When TaOI2 (space group C2/m) is calculated with PBE, the calculated band gap is 0.9 eV.
When orthorhombic Sr2LuAlO5 (space group Ima2, No. 46) is calculated with HSE06, the calculated band gap is 4.1 eV.
When tetragonal yttrium oxychloride (space group P4/nmm, No. 129) is calculated with HSE06, the calculated band gap is 6.5 eV.
When tetragonal NaCuCdI4 (space group I-4, No. 82) is calculated with r2SCAN, the calculated band gap is 2.0 eV.
We ran r2SCAN on orthorhombic NbNiSi (space group Pnma, No. 62) and found that its calculated band gap is 0.0 eV.
When Sr2BiVO6 (space group Cmc21) is calculated with HSE06, the calculated band gap is 4.2 eV.
We ran optB86b-vdW on Si4HBr (space group P2/m) and found that its calculated band gap is 1.2 eV.
We ran r2SCAN+rVV10 on triclinic H2SeO3 (space group P-1, No. 2) and found that its calculated band gap is 4.5 eV.
We ran HSE06 on CsRbLuYO4 (space group Pmm2) and found that its calculated band gap is 4.3 eV.
When rhombohedral BaAl2O(BO3)2 (space group R32, No. 155) is calculated with HSE06, the calculated band gap is 6.4 eV. Experiment gives it an optical gap of 6.19 eV.
We ran DD-r2SCANH with spin-orbit coupling on vacancy-ordered double perovskite rubidium hafnium chloride (space group Fm-3m, No. 225) and found that its calculated band gap is 7.2 eV.
When Ca2Hf3O8 (space group R-3m) is calculated with HSE06, the calculated band gap is 5.8 eV.
We ran HSEsol on monoclinic SrLa2Se4 (space group P2/m, No. 10) and found that its calculated band gap is 2.1 eV.
We ran r2SCANh on zinc-blende ZnSe and found that its calculated band gap is 2.5 eV. Measurements on it find a band gap of 2.58 eV (sphalerite, at Γ).
When SrTiGeO5 (space group Cc) is calculated with r2SCAN, the calculated band gap is 3.3 eV.
When plumboselite (Pb3O2(SeO3)) is calculated with DD-r2SCANH with spin-orbit coupling, the calculated band gap is 4.0 eV.